First-principles data

When Lu5Si3 (P63/mcm) is measured, the volume is 22.35 Å³/atom (diffraction). Within HSE06+D3, Lu5Si3 (space group P63/mcm) is found to have a volume of 21.6 Å³/atom.

When NaInSe2 (R-3m) is measured, a = 3.972, c = 20.89 Å (powder, X-ray diffraction). Within BLYP, NaInSe2 (space group R-3m) is found to have a lattice constant a of 4.129 Å and a lattice constant c of 21.459 Å.

Experiment gives MgB4 (Pnma) a volume of 9.04 Å³/atom (diffraction). Within r²SCAN, MgB4 (space group Pnma) is found to have a volume of 8.9 Å³/atom.

Pd2HfIn (space group Fm-3m) was studied in r2SCANh, where its volume equals 17.4 Å³/atom.

Experiment gives FeGa3 (P42/mnm) a formation enthalpy of -99.2 kJ/mol (powder, 298 K, direct synthesis calorimetry). Within r2SCAN-L, FeGa3 (space group P42/mnm) is found to have an energy of formation of -0.16 eV/atom.

Experimentally, LuCoC2 (Amm2) has a = 3.421, b = 4.488, c = 5.989 Å (295 K, powder X-ray diffraction, on the paper's own axes). LuCoC2 (space group Amm2) was studied in LAK, where its lattice constant a equals 3.400 Å, its lattice constant b equals 4.498 Å and its lattice constant c equals 6.087 Å.

Within revPBE+D3, LaNi (space group Cmcm) is found to have a volume of 21.5 Å³/atom.

In experiments on MnGa4 (Im-3m), a = 5.596 Å (cubic PtHg4 type, 300 K, powder X-ray diffraction). Within GGA-PBE, MnGa4 (space group Im-3m) is found to have a lattice constant a of 5.598 Å.

CdI2-type ZrSe2 was studied in HSEsol, where its volume equals 25.4 Å³/atom.

Experiment gives MgO (Fm-3m) a = 4.213 Å (300 K, diffraction). Within GGA-PBEsol, MgO is found to have a lattice constant a of 4.214 Å.

In experiments on CoO (Fm-3m), the volume is 9.65 Å³/atom (diffraction). rock-salt CoO was studied in RPBE, where its volume equals 9.9 Å³/atom.

szomolnokite (FeSO4·H2O) (space group C2/c) was studied in PBE+D3 (remark: D3 may have made this false; in its own antiferromagnetic order), where its net moment equals 0.00 μB/atom.